Computed values

When unstrained BN (P63/mmc) is measured, the volume is 9.04 Å³/atom (diffraction). When hexagonal BN (+1% uniaxial strain along [11-20]) is calculated with GFN1-xTB (tight binding), the V/N is 9 Å³ per atom.